Computed values

| Compound | Symmetry | System | Functional | Remark | Result | lab value |
|---|---|---|---|---|---|---|
| zinc silicon nitride (ZnSiN2) | #160 | +0.75% biaxial strain in the (0001) plane | HSE06@PBE | - | calculated band gap 2.1 eV | - |
| hcp Zn | P63/mmc | +1.5% biaxial strain in the (11-20) plane | r²SCAN | - | density of states within about 0.2 eV of the Fermi level 0.190 states/eV per atom; mean Fermi velocity 15.02 10⁵ m/s; Drude plasma energy (mean over directions) 9.062 eV; resistivity times mean free path, ρλ (mean over directions) 9.659 10⁻¹⁶ Ω m²; energy relative to the unstrained cell 3.600 meV/atom; mean in-plane stress, positive in tension 2.719 GPa | unstrained Zn (P63/mmc): plasma energy 10.01 eV |
| hcp elemental cadmium | - | - | PET-OMAD-S (machine-learned potential) | - | volume 21 Å³/atom | volume 21.59 Å³/atom (diffraction) |
| molybdenum (Mo) | - | at 10 GPa | AM05 | - | density of states within about 0.2 eV of the Fermi level 0.606 states/eV per atom; mean Fermi velocity 8.276 10⁵ m/s; Drude plasma energy (mean over directions) 9.227 eV; resistivity times mean free path, ρλ (mean over directions) 5.570 10⁻¹⁶ Ω m² | Mo (Im-3m): product of resistivity and mean free path 7.7 10⁻¹⁶ Ω m² (film, 295 K, by Fuchs' model, Fuchs-Sondheimer fit of resistivity against thickness); Mo (Im-3m) at ambient pressure: plasma energy 7.2 eV (295 K, Drude fit) |
| O3-TiNaO2 | - | - | DFT-LDA | - | volume 10 Å³/atom | - |
| Ti2Fe | I4/mcm | on the lattice of Zr2Fe | DFT-LDA | - | density of states within about 0.2 eV of the Fermi level 1.421 states/eV per atom | - |
| NiTiGe | #216 | on the lattice of TiNiSn | GGA-PBE | - | magnetic moment 0.0 μB/atom | - |
| AlCo2Mo | #123 | on the lattice of NbCo2Al | GGA-PBEsol | - | mean distance to the nearest neighbour 2.509 Å; mean distance from the Mo site to its 12 nearest neighbours 2.669 Å | - |
| γ-titanium monoaluminide | - | - | r²SCAN | - | volume 16 Å³/atom | - |
| LiGa | Fd-3m | - | GGA-PBEsol | doubtful | density of states within about 0.2 eV of the Fermi level 0.126 states/eV per atom | - |
| GaBP2 | P3m1 | +1.2% biaxial strain in the (0001) plane | GGA-PBEsol | - | electron effective mass 0.32 m_e | - |
| inverse perovskite InLu3N | - | - | GGA-PBEsol | - | bulk modulus 104 GPa | - |
| ZnO | F-43m | +4.5% biaxial strain in the (111) plane, other dimensions held | RPBE | - | energy relative to the unstrained cell 39.94 meV/atom; mean in-plane stress, positive in tension 10.28 GPa | - |
| NaCl-type lanthanum monoselenide | - | - | GGA-PBEsol | - | density of states within about 0.2 eV of the Fermi level 0.607 states/eV per atom; mean Fermi velocity 6.720 10⁵ m/s; shear modulus (Hill average) 34.94 GPa; Young's modulus (Hill average) 91.15 GPa; elastic constant C11 195.3 GPa; elastic constant C12 18.86 GPa | - |
| NaTl-type ZnLi | - | +1.8% shear strain between [001] and [110] | GGA-PBEsol | - | resistivity at 300 K 7 μΩ cm | - |
| gallium monophosphide (GaP) | - | +1% biaxial strain in the (001) plane, other dimensions held | PET-OMAD-S+D3(BJ) (machine-learned potential) | - | energy relative to the unstrained cell 2.227 meV/atom; mean in-plane stress, positive in tension 1.790 GPa | - |
| cubic tantalum(IV) carbide | - | at 5 GPa | r²SCAN | - | resistivity at 300 K 18 μΩ cm | TaC (NaCl type, Fm-3m) at ambient pressure: resistivity 30 μΩ cm |
| CoCuAl2 | Fm-3m | - | EAM (force field) | - | lowest optical phonon at the zone centre (negative if imaginary) 161.3 cm⁻¹ | - |
| elemental barium-I | - | - | PET-MAD-S 1.6 (machine-learned potential) | - | volume 63 Å³/atom | volume 62.50 Å³/atom (5 K, diffraction) |
| Ga2SbP | #115 | - | GGA-PBE | - | energy of mixing from GaSb and GaP in the F-43m structure 67.22 meV/atom | - |
| cubic rhenium(VI) oxide | - | +1.2% biaxial strain in the (001) plane | GGA-PBEsol | - | resistivity times mean free path, ρλ (along c) 13.25 10⁻¹⁶ Ω m²; energy relative to the unstrained cell 8.029 meV/atom; mean in-plane stress, positive in tension 7.928 GPa | - |
| rock-salt barium monosulfide | - | - | GGA-PBEsol | - | bulk modulus 47 GPa | bulk modulus 55.1 GPa (high-pressure X-ray diffraction) |
| rock-salt scandium monoarsenide | - | +2.4% biaxial strain in the (001) plane | GGA-PBEsol | - | resistivity at 300 K 17 μΩ cm | unstrained ScAs (Fm-3m): resistivity 219 μΩ cm (powder, 300 K, four-lead) |
| copper (Cu) | - | - | GGA-PBE | - | density of states within about 0.2 eV of the Fermi level 0.294 states/eV per atom; mean Fermi velocity 11.24 10⁵ m/s; Drude plasma energy (mean over directions) 9.098 eV; resistivity times mean free path, ρλ (mean over directions) 6.738 10⁻¹⁶ Ω m² | plasma energy 8.76 eV (Drude fit to optical data) |